DFT results

When copper gallium oxide (I-42d, #122) is calculated with DFT (PBEsol), the volume per atom is 12 Å3/atom. Measurements on CuGaO2 (R-3m) find a volume of 11.32 Å³/atom (diffraction).
We ran DFT (PBEsol) on Ba2TaNbO7 (Cm) and found that its volume per atom is 20 Å3/atom.
We ran r2SCAN+rVV10 on C3 Cr2 Ta2 (C2/m, #12) and found that its volume per atom is 11 Å3/atom.
When BaCu2In (Pmma) is calculated with HSE12s, the volume per atom is 25 Å3/atom.
We ran optB88-vdW on Rh1 Ru1 Sn1 Zn1 (F-43m, #216) and found that its volume per atom is 15 Å3/atom.
We ran DFT (r2SCAN) on Hf1 In3 Nb2 Ti6 (Cmmm, #65) (-1.2% isotropic strain within the (001) plane) and found that its volume per atom is 19 Å3/atom.
When Al1 N4 Sc3 (I4/mmm, #139) (-0.5% isotropic strain within the (001) plane) is calculated with DFT (PBEsol), the volume per atom is 10 Å3/atom.
When B6Sb5P (P31m) is calculated with DFT (PBEsol), the volume per atom is 17 Å3/atom.
When Ba2PtAu (Amm2) is calculated with hybrid DFT (HSE06), the volume per atom is 32 Å3/atom.
When Sc4Au3In (R-3m) (at 3 GPa) is calculated with hybrid DFT (HSE06), the volume per atom is 20 Å3/atom.
When Mo1 Ta2 W5 (P-4m2, #115) is calculated with DFT (r2SCAN), the volume per atom is 16 Å3/atom.
When Ga6Se5S (P3m1) (+1.6% uniaxial strain along [1-100]) is calculated with r2SCAN+D3(BJ), the volume per atom is 24 Å3/atom.
When ST12 germanium is calculated with PET-OMat-S (machine-learned potential), the volume per atom is 22 Å3/atom. Experimentally, it has a volume of 20.45 Å³/atom (diffraction).
We ran hybrid DFT (HSE06) on Ir1 Mo4 Rh3 (I4/mmm, #139) and found that its volume per atom is 14 Å3/atom.
We ran PET-OMat-S+D3(BJ) (machine-learned potential) on chalcopyrite-type CuPN2 (-2.4% isotropic strain within the (110) plane) and found that its volume per atom is 9 Å3/atom.
When P1 Te1 Y2 (R-3m, #166) is calculated with optB88-vdW, the volume per atom is 26 Å3/atom.